ZnAl2O4 spinel (space group Fd-3m) | DFT (PBEsol) (remark: without LO-TO splitting) | top optical phonon 754 cm-1; vs measured: highest zone-centre phonon 758 cm⁻¹ (single crystal, Raman)
CsCl-type VRu | MACE-MPA-0 (machine-learned potential) (remark: without LO-TO splitting) | top optical phonon 137 cm-1
O3-NaCoO2 (space group R-3m, rhombohedral) | DFT (PBEsol) (remark: without LO-TO splitting) | top optical phonon 578 cm-1; vs measured: highest zone-centre phonon 586 cm⁻¹ (powder, Raman scattering)
VNbCN (space group Pmm2, orthorhombic) | DFT (PBEsol) (remark: without LO-TO splitting) | top optical phonon 635 cm-1
antifluorite Li2Te (space group Fm-3m) | optB88-vdW (remark: without LO-TO splitting) | top optical phonon 323 cm-1
wurtzite GaN (space group P63mc) | DFT (PBEsol) (remark: without LO-TO splitting) | top optical phonon 677 cm-1; vs measured: highest zone-centre phonon 692 cm⁻¹ (300 K, inelastic x-ray scattering)
B2 RuAl, [110], [001] shear strain component = +3% | PET-OMat-S (machine-learned potential) (remark: without LO-TO splitting) | top optical phonon 327 cm-1
otavite (CdCO3) (space group R-3c), +1.5% uniaxial strain along [0001] | DFT (PBEsol) (remark: without LO-TO splitting) | top optical phonon 1386 cm-1; vs measured: unstrained CdCO3 (R-3c): highest zone-centre phonon 1393 cm⁻¹ (powder, Raman at ambient conditions)
ScAu2Al (space group Fm-3m) | DFT (PBEsol) (remark: without LO-TO splitting) | top optical phonon 237 cm-1
WMoCuAl5 (space group P4/mmm) | MACE-MPA-0 (machine-learned potential) (remark: without LO-TO splitting) | top optical phonon 331 cm-1
CsCl-type VMn | MACE-MPA-0 (machine-learned potential) (remark: without LO-TO splitting) | top optical phonon 233 cm-1
intermetallic GaCu2 (space group I4/mmm, tetragonal) | PET-MAD-S 1.6 (machine-learned potential) (remark: without LO-TO splitting) | top optical phonon 204 cm-1
BaZn2P2 (space group I4/mmm) | DFT (PBEsol) (remark: without LO-TO splitting) | top optical phonon 301 cm-1
TiHfC2 (space group P4/mmm) | PET-OMAD-S (machine-learned potential) (remark: without LO-TO splitting) | top optical phonon 646 cm-1
hcp Sr (space group P63/mmc) | r2SCAN meta-GGA (remark: without LO-TO splitting) | top optical phonon 92 cm-1
Ti3NbN4 (space group P4/mmm) | GFN1-xTB (tight binding) (remark: without LO-TO splitting) | top optical phonon 460 cm-1
B1 CsCl | DFT (PBEsol) (remark: without LO-TO splitting) | top optical phonon 98 cm-1; vs measured: CsCl (Pm-3m): highest zone-centre phonon 101 cm⁻¹ (film, far-infrared transmission)
rocksalt TlCl | PET-OMAD-S (machine-learned potential) (remark: without LO-TO splitting) | top optical phonon 79 cm-1; vs measured: TlCl (Pm-3m): zone-centre TO phonon 63 cm⁻¹ (infrared reflectivity oscillator fit)
Pt2Mo-type VNi2 (space group Immm, orthorhombic) | DFT (PBEsol) (remark: without LO-TO splitting) | top optical phonon 279 cm-1
BV2 (space group P-3m1, trigonal) | r2SCAN meta-GGA (remark: without LO-TO splitting) | top optical phonon 657 cm-1
calcium palladium silicide (CaPd2Si2) (space group I4/mmm, tetragonal) | DFT (PBEsol) (remark: without LO-TO splitting) | top optical phonon 399 cm-1
zirconium niobium silicide (ZrNbSi2) (space group R-3m, rhombohedral) | DFT (PBEsol) (remark: without LO-TO splitting) | top optical phonon 384 cm-1
alpha-Tl | vdW-DF-C09 (remark: without LO-TO splitting) | top optical phonon 90 cm-1
ferroelectric LiNbO3 (space group R3c), at 4 GPa | DFT (PBEsol) (remark: without LO-TO splitting) | top optical phonon 889 cm-1; vs measured: LiNbO3 (R-3) at ambient pressure: highest zone-centre phonon 738 cm⁻¹ (powder, Raman scattering)